crystal; symmetry; system; theory; remark; V/N [Å3/atom]; measured
ZrTa3Nb4N8; P3m1; +0.75% biaxial strain in the (0001) plane; GGA-PBE; -; 11.0; -
ZrTi3O8; P-4m2, #115; -; PET-MAD-S 1.6+D3(BJ) (machine-learned potential); -; 12.0; -
Sr3Hf2TaO9; P4/mmm; -; GGA-PBEsol; -; 13.5; -
MgCu6Zn; P4/mmm; -; r²SCAN; -; 12.5; -
MgAg6; I4/mmm, #139; -; EAM (force field); -; 17.8; -
Cd5S4Te; R3m; -1.5% uniaxial strain along [0001]; SevenNet-0 (machine-learned potential); -; 27.9; -
Mg2GeSnN4; Pc, #7; -; MACE-MPA-0 (machine-learned potential); -; 13.3; -
BaSrFeBiO6; F-43m; -; GGA-PBEsol; not the ground state; 13.7; -
Hf3N4 (trihafnium tetranitride); Fd-3m, #227; -; GGA-PBE; -; 13.3; Hf3N4 (I-43d): volume = 10.75 Å³/atom (diffraction)
MoAg; R-3m, #166; -; PET-OMat-S (machine-learned potential); -; 16.5; -
L12-ordered NiPd3; -; -; GGA-PBE; -; 14.3; -
TiO2; Fd-3m; -; LDA; -; 23.7; TiO2 (P42/mnm): volume = 10.39 Å³/atom (300 K, diffraction)
LaAgZnAs2; P3m1, #156; -; MACE-MPA-0 (machine-learned potential); -; 23.0; -
Sn2STe; P4/nmm, #129; at p = 3 GPa; r²SCAN; -; 27.1; -
W2SSe3; Pmn2_1, #31; biaxially strained by -0.75% in the (001) plane; GFN1-xTB (tight binding); -; 18.1; -
Rb2Cr2O7; C2/c; +1.5% uniaxial strain along [010]; LDA; -; 16.2; unstrained Rb2Cr2O7 (C2/c): volume = 17.69 Å³/atom (diffraction)